Calculated properties

Task: estimate the HSE06 hybrid DFT result for the (010) face of SrSnS2 (P2_1/m) (film thickness 6.2 Å).
Answer: calculated VBM–CBM gap 1.14 eV

Q: What does HSE06 hybrid DFT give for Ba4SrAu2O8 (I4/mmm)?
A: The calculated VBM–CBM gap is 2.82 eV.

Task: estimate the HSEsol result for the (100) face of La8Al2Ge (C2/m) (film thickness 8.8 Å).
Answer: calculated VBM–CBM gap 0.00 eV

Task: estimate the mBEEF result for the (110) face of Ti2FePt (P4/mmm) (film thickness 6.0 Å).
Answer: calculated VBM–CBM gap 0.00 eV

Q: What does HSE06 hybrid DFT give for Bi2WO6 (bismuth tungsten oxide) (C2/m)?
A: The calculated VBM–CBM gap is 3.10 eV.

Q: What does r2SCAN meta-GGA give for a (100) slab of LaIrSn3 (approximately 10 Å thick, indexed in the ordered unit cell, with Ge on the outermost Sn sites)?
A: The calculated VBM–CBM gap is 0.00 eV.

Q: What does HSE06 hybrid DFT give for the (110) face of AgZn4 (I4/m) (film thickness 8.7 Å)?
A: The calculated VBM–CBM gap is 0.00 eV.

Q: What does r2SCAN meta-GGA give for the (001) face of VAl12 (Im-3) (film thickness 7.5 Å)?
A: The calculated VBM–CBM gap is 0.00 eV.

Task: estimate the HSE06 hybrid DFT result for BaAu2P4 (Fddd).
Answer: calculated VBM–CBM gap 0.68 eV

Q: What does r2SCAN+rVV10 give for the (001) face of YGe (I4_1/amd) (film thickness 10.6 Å)?
A: The calculated VBM–CBM gap is 0.00 eV.
As measured, bulk YGe (Cmcm) has a band gap of 0 eV (metallic, no gap).

Task: estimate the optB88-vdW result for Pd5Au (C2/m).
Answer: calculated VBM–CBM gap 0.00 eV

Task: estimate the HSE06 hybrid DFT result for MgZr2Ir3 (P4/mmm).
Answer: calculated VBM–CBM gap 0.00 eV

Task: estimate the PBE0 result for Ba5Se3STe (Cm).
Answer: calculated VBM–CBM gap 3.35 eV

Q: What does HSE06 hybrid DFT give for a (110) slab of PdNi2Zn3 (thickness ≈ 8 Å, Cu substituted for the outermost Ni)?
A: The calculated VBM–CBM gap is 0.00 eV.

Task: estimate the HSE06 hybrid DFT result for the (100) surface of MoNi5 (Cmmm) (7.1 Å film).
Answer: calculated VBM–CBM gap 0.00 eV

Q: What does HSE06+D3(BJ) give for a free-standing 2D crystal of NbSe5 (Cmcm) (3-layer stack)?
A: The calculated VBM–CBM gap is 0.00 eV.

Task: estimate the DFT (PBEsol) result for the (010) face of CaRhBi (Pnma) (film thickness 9.3 Å).
Answer: calculated VBM–CBM gap 0.00 eV

Task: estimate the r2SCAN+D3(BJ)-ATM result for the (100) face of Cs2RhF4Cl2 (I4/mmm) (film thickness 10.4 Å).
Answer: calculated VBM–CBM gap 0.26 eV

Q: What does r2SCAN+SOC give for the (001) face of Nb2W8Mo (C2/m) (film thickness 13.7 Å)?
A: The calculated VBM–CBM gap is 0.00 eV.

Q: What does HSE06 hybrid DFT give for the (111) face of ceria (ceric oxide) (Fm-3m) (film thickness 9.3 Å)?
A: The calculated VBM–CBM gap is 3.59 eV.
In the lab, bulk CeO2 (fluorite, Fm-3m) shows a band gap of 3.2 eV (single crystal, UV-visible absorption).

Task: estimate the HISS result for the (010) face of TiRh (Cmcm) (film thickness 9.3 Å).
Answer: calculated VBM–CBM gap 0.00 eV
Experimentally, bulk TiRh (phase not stated) has a band gap of 0 eV (a metal, no gap).

Task: estimate the DFT (PBEsol) result for the (001) face of TaCuGe (Pnma) (film thickness 3.7 Å).
Answer: calculated VBM–CBM gap 0.00 eV

Q: What does HSE12s give for the (110) surface of MgZrNi2Bi2 (I-42d) (10.9 Å film) (remark: doubtful: the gap is so narrow that the bands may be crossed or inverted)?
A: The calculated VBM–CBM gap is 0.14 eV.

Q: What does HISS+SOC give for the (110) face of ZrAuGa (F-43m) (film thickness 13.2 Å)?
A: The calculated VBM–CBM gap is 0.00 eV.

Q: What does HSEsol give for ordered ZrSe0.25S0.75 (I4mm)?
A: The calculated VBM–CBM gap is 0.00 eV.

Task: estimate the TASK result for RbBrF6 (R-3m).
Answer: calculated VBM–CBM gap 4.85 eV

Task: estimate the WC result for Ba2SrWO6 (C2/m).
Answer: calculated VBM–CBM gap 2.82 eV

Task: estimate the HISS+SOC result for Ag2Se (disilver selenide) (Pnma).
Answer: calculated VBM–CBM gap 0.50 eV
Experiment gives Ag2Se (P212121) a band gap of 0.07 eV (approximate).

Q: What does HISS give for the (001) face of Ca4Mg (P-42_1c) (film thickness 7.7 Å)?
A: The calculated VBM–CBM gap is 0.00 eV.

Task: estimate the r2SCAN+SOC result for the (11-20) face of Mg2Y3In (P-3m1) (film thickness 10.6 Å).
Answer: calculated VBM–CBM gap 0.00 eV

Task: estimate the HSE06 hybrid DFT result for the (110) face of MgV2Ir3 (P4/mmm) (film thickness 9.9 Å).
Answer: calculated VBM–CBM gap 0.00 eV

Q: What does sX-LDA give for the (001) face of BiBO3 (bismuth orthoborate) (P2_1/c) (film thickness 7.9 Å)?
A: The calculated VBM–CBM gap is 4.45 eV.